First-principles data

1. B1 YN, Hf_Y, substituted fraction x = 1/16: DFT (r2SCAN) calculated largest energy gap near the Fermi level 0.553 eV, calculated E_gap (HOMO-LUMO) 0.000 eV [experimental value: undoped YN (Fm-3m): band gap 1.5 eV]
2. ZrHf2C3 (10-10) surface (P-3m1, No. 164), thickness t = 11.3 Å: optB88-vdW DOS within ~0.2 eV of E_F 0.481 states/eV per atom
3. PdPt3GeSi3 (Pm): DFT (r2SCAN) (remark: doubtful: it includes the strain energy of another functional's geometry) mixing enthalpy with respect to Pm Pt4GeSi3 and Pm Pd4GeSi3 -3.818 meV atom⁻¹
4. InAlSc4N6 (C2/m, No. 12): DFT (PBEsol) V/N 10.9 Å³/atom
5. Zn4MgS5 (100) surface (Imm2, No. 44), thickness t = 3.8 Å: DFT (r2SCAN) ionisation energy 6.46 eV
6. TaBaSbO6 (11-20) surface (P312, No. 149), thickness t = 8.1 Å: DFT (PBE) ionisation energy 7.26 eV
7. LiLaVO4 (P4/nmm), (100) surface, 7.6 Å film: DFT (PBE) specific surface energy 0.72 J/m²
8. BiTlS2 (R-3m, No. 166): DFT (PBE) a 4.156 Å, c-axis lattice parameter 22.32 Å [experimental value: a = 4.104, c = 21.93 Å (X-ray diffraction)]
9. Al3InSb4 (Pmm2, No. 25), neutral Li_i, 32-atom simulation cell: DFT (PBE) largest atomic shift in the host crystal 0.067 Å
10. HfZrN2 (P4/mmm): DFT-LDA V/N 11.4 Å³/atom
11. Ruddlesden-Popper PbBa2O4 (001) surface, thickness t = 13.3 Å: HSE06@PBE (remark: doubtful: the step to a band edge, which was taken from another method's bands, may not hold here) calculated VBM–CBM gap 2.73 eV [experimental value: bulk PbBa2O4 (tetragonal, I4/mmm): band gap 1.7 eV (powder)]
12. ZrHfO4 (001) surface (P21/c, No. 14), thickness t = 10.7 Å: vdW-DF2 ionisation energy 6.70 eV